Calculated properties

Formula; Space group; Case; Functional; Theoretical electronic band gap [eV]; expt.
hexagonal Al5C3N; #194; -2% uniaxial strain along [0001]; PBE0@PBE; 3.1; unstrained Al5C3N (alloy, P63/mmc): band gap 2.2 eV
In3GaTe2Se2; P3m1; -4.5% uniaxial strain along [1-100]; HSE03; 0.9; -
monoclinic Sc5InN6; #10; -; PBEsol; 0.5; -
Mg2GeSiO6; R3; -; r2SCAN; 5.1; -
orthorhombic Ca2ZnF6; #71; -; PBE0@PBE; 8.4; -
orthorhombic Pb2ZrSnO6; #38; +2% biaxial strain in the (001) plane, other dimensions held; PBEsol; 2.2; -
tetragonal V5B2Si; #140; +2% biaxial strain in the (001) plane; AM05; 0.0; -
Y2BiTaO7; Imma; -; HSE06; 3.2; -
trigonal CdZnSe2; #156; +1% uniaxial strain along [0001]; PBEsol; 0.6; unstrained CdZnSe2 (alloy, F-43m): band gap 2.1 eV (experimental value quoted from Adachi's 2009 compilation)
rhombohedral Li4NCl; #166; -; LDA; 1.7; -
Cu2CdSiSe4; I-4; +2.4% biaxial strain in the (001) plane; PBEsol; 0.4; -
perovskite potassium magnesium trifluoride; -; +1.5% uniaxial strain along [110]; PBE+D4; 6.8; -